Simulation summary

Within DFT (PBEsol), L21 FeCo2Ge is found to have a formation energy of -0.19 eV/atom. Experiment gives it a formation enthalpy of -46 kJ/mol (give or take 0.022, at 298 K, by direct synthesis calorimetry).

LaVO2S (P4/mmm) (at 4 GPa) was studied in DFT (r2SCAN) (remark: doubtful), where its magnetic moment per atom equals 0.37 μB/atom.

Within PBE0, wurtzite cadmium(II) telluride (biaxially strained by +2% in the (11-20) plane, cell otherwise fixed) is found to have a calculated lowest direct bandgap of 1.928 eV. In the lab, CdTe (P63mc) shows a band gap of 1.47 eV (film, UV-Vis absorption).

hafnium monosilicide (HfSi) (Cmmm, no. 65) (initial space group Amm2) was studied in DFT (PBEsol), where its DOS within ~0.4 eV of E_F equals 0.494 states/eV per atom.

Within DFT (PBE), MgAl2O4 (Imma) (+2.4% biaxial strain in the (010) plane, other dimensions held) is found to have an elastic strain energy of 15.32 meV per atom and an average in-plane stress (σ_xx + σ_yy)/2 (tensile > 0) of 10.15 GPa.

WTaO4 (Cmmm, no. 65) was studied in DFT (PBE), where its lowest zone-centre optic mode frequency (negative when imaginary) equals 124.1 1/cm.

B1 rubidium chloride was studied in GW (G₀W₀@PBE), where its calculated energy gap equals 7.67 eV. Measurements on it find a band gap of 8.2 eV (NaCl type).

ordered InSe0.5S0.5 (P-6m2, no. 187) was studied in r2SCAN+D4, where its volume per atom equals 28.3 A^3/atom.